α-magnesium hydride / r²SCAN / calculated largest eigenvalue gap in the neighborhood of the Fermi level: 4.386 eV / calculated HOMO-LUMO energy gap ΔE_HL: 4.386 eV
hexagonal WSSe [P6̄m2, hexagonal] / LDA / calculated largest eigenvalue gap in the neighborhood of the Fermi level: 0.812 eV / calculated HOMO-LUMO energy gap ΔE_HL: 0.812 eV [experiment: WSSe (P3m1): optical gap = 1.84 eV (film, 1 layer, photoluminescence band centre)]
GaAlN2 [R-3m] / r²SCAN / calculated largest eigenvalue gap in the neighborhood of the Fermi level: 2.727 eV / calculated HOMO-LUMO energy gap ΔE_HL: 2.727 eV
Y2ZnSe4 [Fd-3m], Zr substituting for Y, 12.5% Zr / PBEsol0 / calculated largest eigenvalue gap in the neighborhood of the Fermi level: 0.747 eV / calculated HOMO-LUMO energy gap ΔE_HL: 0.000 eV